Calculated properties

Formula	Space group	experiment	Functional	Result
Eu3S4	I-43d	a = 8.527 Å (Th3P4 type)	r2SCAN+D4	unit-cell parameter a 8.544 Å
perovskite GdScO3	-	a = 5.745, b = 7.931, c = 5.481 Å (orthorhombic perovskite, Pnma setting, powder X-ray diffraction, on the paper's own axes)	r2SCAN+D4	unit-cell parameter a 5.737 Å; b lattice parameter 7.922 Å; lattice parameter c 5.466 Å